DFT results

Formula  Space group  Case  Functional  Result  experiment
gadolinium oxycarbodiimide  P-3m1  -  r²SCAN+rVV10  mass per unit volume 6.37 g/cc; formation energy with respect to competing phases -67 meV atom⁻¹; cohesive energy per atom 6.87 eV/atom  -
Hg3Re2O8  P-1  -  HSE06 hybrid DFT  calculated direct band gap 3.02 eV  -
Pd2TiBO5  P4/nmm  -  r2SCAN meta-GGA  magnetic moment per atom 0.00 μB per atom  -
tetragonal bismuthyl iodide  -  -  HSE06 hybrid DFT  calculated direct band gap 2.64 eV  smallest direct gap 1.94 eV (298 K, optical absorption)
Lu3Ni2CuGa3  P-62m  non-spin-polarized  r2SCAN meta-GGA  rigidity modulus 38 GPa; Young's modulus of elasticity 102 GPa  -
boric oxide  I-42d  -  r2SCAN meta-GGA  formation energy from the elements -2.51 eV/atom  B2O3 (phase not stated): formation enthalpy -306.1 kcal/mol (298 K)
NaSr2Cd6  I4_1/amd  -  r2SCAN meta-GGA  formation energy from the elements -0.28 eV/atom  -
La2FeGa10  I4/mmm  -  r2SCAN meta-GGA  volume per atom 19.3 A^3/atom  -
AgInS2  R-3m  -  r²SCAN+rVV10  formation energy from the elements -0.55 eV/atom  -
TiCuSi  P-62m  -  DFT (PBE)  mass per unit volume 5.57 g/cc; cohesive energy per atom 4.97 eV/atom; density of states at the Fermi level 0.77 per eV per atom  -
NaMnF4  C2/m  -  r²SCAN+rVV10  volume per atom 12.6 A^3/atom  NaMnF4 (P21/c): volume 12.78 Å³/atom (diffraction)
ScMnNi2Sb2  I-42d  -  r2SCAN meta-GGA  calculated bandgap 0.00 eV  -